First-principles data

Calculations on KNaAl2Te2S2 in P-1, No. 2 with r²SCAN+rVV10 yield a net moment of 0.00 μB per atom.
With HSE06 hybrid DFT, we obtain for GaSbSiSe2 in P6_3mc, No. 186 a calculated band gap of 1.35 eV.
Calculations on wurtzite AlN in P63mc with HSEsol yield a calculated band gap of 5.67 eV. Measurements on it find a band gap of 6.2 eV (wurtzite, 298 K).
Calculations on Cu3AsS4 in P-43m, No. 215 with HSE06+D3 yield a calculated least direct gap of 0.66 eV, a calculated band gap with spin-orbit coupling of 0.14 eV, a density of 4.65 g/cm³ and an energy above competing phases of 27 meV/atom. When Cu3AsS4 (Pmn21) is measured, the smallest direct gap is 1.44 eV (optical and photocurrent spectra) and the band gap is 1.28 eV (powder, diffuse reflectance absorption edge). When Cu3AsS4 (enargite, Pmn21) is measured, the density is 4.45 g/cm³.
With r2SCAN meta-GGA, we obtain for the Fe9Al2B9(0 1 0) surface in Cmcm, No. 63 a surface energy of 1.14 J/m².
Calculations on the CsLi2Au4(0 0 1) surface in P4/mmm, No. 123 with r2SCAN meta-GGA yield a work function of 1.58 eV.
Calculations on Y2Ge2O7 in C2/m, No. 12 with r2SCAN meta-GGA yield a volume of 14.1 Å³ per atom. When Y2Ge2O7 (P41212) is measured, the volume is 13.02 Å³/atom (diffraction).
Calculations on Na2FeAlO4 in C222_1, No. 20 with r²SCAN+U yield a largest atomic moment of 3.80 μB, a magnetisation of 0.00 T and a lead of parallel spins over the best other order of -6 meV per magnetic atom.
Calculations on Ba7Ge2S6 in Imm2, No. 44 with HSE06 hybrid DFT yield a calculated least direct gap of 1.79 eV and a calculated band gap with spin-orbit coupling of 1.49 eV.
With r2SCAN meta-GGA, we obtain for the wadeite-type K2HfSi3O9(10-10) surface an ionization potential of 6.54 eV.
Calculations on Mg4ZnO5 in C2/m, No. 12 with r²SCAN+rVV10 yield a volume of 9.3 Å³ per atom.
Calculations on Al23O7 in P3m1, No. 156 with GGA-PBEsol yield a net moment of 0.00 μB per atom.
With r²SCAN+rVV10, we obtain for NiNb3F18 in P-1, No. 2 a shear modulus of 15 GPa and a Young's modulus of 37 GPa.
With r2SCAN meta-GGA, we obtain for Ca2NdAg2 in P4/mbm, No. 127 (face: (0 0 1)) a mean surface energy of the equilibrium shape of 0.78 J/m², a share of the equilibrium shape on its main form of face of 35 %, a flatness of the equilibrium shape of 1, an elongation of the equilibrium shape of 1, a sphericity of the equilibrium shape of 0.96 and a formation energy of a 5 nm particle of -0.054 eV per atom.
With r2SCAN meta-GGA, we obtain for IrO2 in P-3m1, No. 164 (remark: the magnetic order is undecided) a net moment of 0.13 μB per atom.
With r²SCAN+rVV10, we obtain for HgCdSnGeAs4 in I-4, No. 82 a volume of 26.5 Å³ per atom.
With HSE06 hybrid DFT, we obtain for Li7Ga9S16 in P1, No. 1 a calculated least direct gap of 2.69 eV and a calculated band gap with spin-orbit coupling of 2.36 eV.
With r²SCAN+rVV10, we obtain for BC8 Sn a volume of 31.6 Å³ per atom. In the lab, Sn (I41/amd) shows a volume of 27.05 Å³/atom (diffraction).
With r²SCAN+rVV10, we obtain for WTe in P6_3/m, No. 176 a shear modulus of 13 GPa and a Young's modulus of 34 GPa.
Calculations on Th2CSb in R-3m, No. 166 with r²SCAN+rVV10 yield a volume of 24.9 Å³ per atom.
With r²SCAN+rVV10, we obtain for AlGe2As in P2221 a density of 4.45 g/cm³, an energy above competing phases of 176 meV/atom, a cohesive energy of 3.86 eV/atom and a states at Fermi level of 0.01 per eV per atom.
With r2SCAN meta-GGA, we obtain for UB6O12 in P2_1/c, No. 14 (remark: with most of the surface rearranged) an elongation of the equilibrium shape of 1.1, a flatness of the equilibrium shape of 1.12, a share of the equilibrium shape on its main form of face of 46 %, a mean surface energy of the equilibrium shape of 0.45 J/m², a formation energy of a 5 nm particle of -2.601 eV per atom and a sphericity of the equilibrium shape of 0.90.
With r2SCAN meta-GGA, we obtain for NiPd4 in I4/m, No. 87 a largest atomic moment of 1.24 μB, a magnetisation of 0.40 T, a size of the spin polarisation at Fermi level of 75 % and a lead of parallel spins over the best other order of 69 meV per magnetic atom.
Calculations on BaTiF6 in R-3m, No. 166 with HSE06 hybrid DFT yield a calculated least direct gap of 6.85 eV.
Calculations on TaNi4Pb in F-43m, No. 216 with r2SCAN meta-GGA yield a shear modulus of 62 GPa and a Young's modulus of 168 GPa.
Calculations on the (021) surface of HfZr2 in Cmcm with r2SCAN meta-GGA yield a surface energy of 1.82 J/m².
With r2SCAN meta-GGA, we obtain for the (10-13) surface of Ni3Ga2Ge in P6/mmm (no spin) a surface energy of 1.41 J/m².
With r²SCAN+rVV10, we obtain for the PbLa3Sb4Se4S8(1 0 1) surface in P1, No. 1 a surface energy of 0.45 J/m².
Calculations on the Ni5AlP(1 1 3) surface in P4/mmm, No. 123 (nonmagnetic calculation) with r2SCAN meta-GGA yield a surface energy of 1.92 J/m².
With r2SCAN meta-GGA, we obtain for the AgAuSe(0 0 1) surface in C2/m, No. 12 a surface energy of 0.23 J/m².
Calculations on the (001) surface of Ta3NbC in C2/m with r2SCAN meta-GGA (remark: on (001), with the saddle 0.49 eV below the gas) yield a barrier to splitting gaseous H2O in r2SCAN of 0.00 eV.
Calculations on AgS2 in Pa-3, No. 205 with r²SCAN+rVV10 yield a bulk modulus of 71 GPa.